DFT results

trigonal Sc3GaAl2N6 [P-3m1, trigonal]; r2SCAN (remark: without LO-TO splitting); top optical phonon 758 cm-1
cubic hafnium oxide [Pa-3, cubic], with the lattice vectors of RuO2; PBEsol (remark: without LO-TO splitting); top optical phonon 879 cm-1; vs experimental value: unstrained HfO2 (P21/c): highest zone-centre phonon 773 cm⁻¹ (Raman scattering)
Bi2O2Te [I4/mmm]; HSE06 (remark: without LO-TO splitting); top optical phonon 399 cm-1
tetragonal TiNbSb [I4mm, tetragonal]; MACE-MPA-0 (machine-learned potential) (remark: without LO-TO splitting); top optical phonon 212 cm-1
monoclinic Cu2HgSnSe3Te [Cm, monoclinic], (010) biaxial strain, ε∥ = -1.5%, ε⊥ = 0; PET-OMAD-S (machine-learned potential) (remark: without LO-TO splitting); top optical phonon 226 cm-1
2H-tungsten diselenide, +1.2% [11-20]/[1-100] shear strain; PET-OMAD-S+D3(BJ) (machine-learned potential) (remark: without LO-TO splitting); top optical phonon 313 cm-1; vs experimental value: unstrained WSe2 (P63/mmc): highest zone-centre phonon 310 cm⁻¹ (resonant Raman scattering)
hexagonal LiGeSb [P6_3mc, hexagonal]; PBEsol (remark: without LO-TO splitting); top optical phonon 297 cm-1
orthorhombic VCrPt4 [Pmmm, orthorhombic], +1.5% [010] uniaxial strain; r2SCAN (remark: doubtful; without LO-TO splitting); top optical phonon 229 cm-1
triclinic CF5NS2 [P-1, triclinic], at p = 4 GPa; MACE-MPA-0+D3(BJ) (machine-learned potential) (remark: without LO-TO splitting); top optical phonon 1904 cm-1
Li2MgGa [Fm-3m]; LDA (remark: without LO-TO splitting); top optical phonon 374 cm-1
monoclinic Ba4AsI5 [C2/m, monoclinic], with the lattice vectors of Pb4AsI5; PET-OMat-S (machine-learned potential) (remark: without LO-TO splitting); top optical phonon 156 cm-1
monoclinic Rb2ThAu2Te4 [C2/m, monoclinic]; PBEsol (remark: without LO-TO splitting); top optical phonon 154 cm-1
In4NP2As [R3m], at 8 GPa; PET-MAD-S 1.6 (machine-learned potential) (remark: without LO-TO splitting); top optical phonon 559 cm-1
tetragonal La2Mn2O3S2 [I4/mmm, tetragonal]; HSE06 (remark: without LO-TO splitting); top optical phonon 502 cm-1
tetragonal cupric oxide [P4_2/mmc, tetragonal], -2.4% [100] uniaxial strain; r2SCAN (remark: without LO-TO splitting); top optical phonon 531 cm-1; vs experimental value: unstrained CuO (monoclinic (tenorite), C2/c): highest zone-centre phonon 625 cm⁻¹ (powder, 300 K, Raman spectroscopy)
rhombohedral barium hexafluoroplatinate [R-3m, rhombohedral]; optPBE-vdW (remark: without LO-TO splitting); top optical phonon 570 cm-1